Computed values

[HSE06] low-pressure Mg3BN3, Sb replacing B, substituted fraction x = 1/6: calculated largest spacing between adjacent energy levels near the Fermi level = 1.888 eV, calculated energy separation between the highest filled and lowest empty states = 1.888 eV
[HSE06] Ba5P4 (Cmce, orthorhombic), Cs replacing Ba (14-fold site), substituted fraction x = 1/20: calculated largest spacing between adjacent energy levels near the Fermi level = 1.550 eV, calculated energy separation between the highest filled and lowest empty states = 0.000 eV
[vdW-DF] HfZr3S4Se4 (P1, triclinic): calculated largest spacing between adjacent energy levels near the Fermi level = 0.612 eV, calculated energy separation between the highest filled and lowest empty states = 0.612 eV
[r2SCAN] AgZnInSe3 (Cm), Tl substituting for In, 1 in 6: calculated largest spacing between adjacent energy levels near the Fermi level = 0.231 eV, calculated energy separation between the highest filled and lowest empty states = 0.231 eV
[LC-ωPBE] kesterite Cu2ZnGeS4 (I-4, tetragonal): calculated largest spacing between adjacent energy levels near the Fermi level = 6.833 eV, calculated energy separation between the highest filled and lowest empty states = 6.833 eV; vs experimental value: band gap 2.25 eV (single crystal, spectroscopic ellipsometry at room temperature)
[HSE06] Cs2SnHg2Te4 (P-1, triclinic), neutral Hg vacancy defect, calculated in a cell of 36 atoms (remark: doubtful: a reported test of magnetic order or of stability may not show what is said of it): calculated largest spacing between adjacent energy levels near the Fermi level = 0.769 eV, calculated energy separation between the highest filled and lowest empty states = 0.429 eV
[LDA] Ga3P2As (P6_3mc, hexagonal), Cd replacing Ga (next to 1 As and 3 P), substituted fraction x = 1/24: calculated largest spacing between adjacent energy levels near the Fermi level = 0.733 eV, calculated energy separation between the highest filled and lowest empty states = 0.000 eV
[SG4] GaAl4P2As3 (I-4m2): calculated largest spacing between adjacent energy levels near the Fermi level = 1.298 eV, calculated energy separation between the highest filled and lowest empty states = 1.298 eV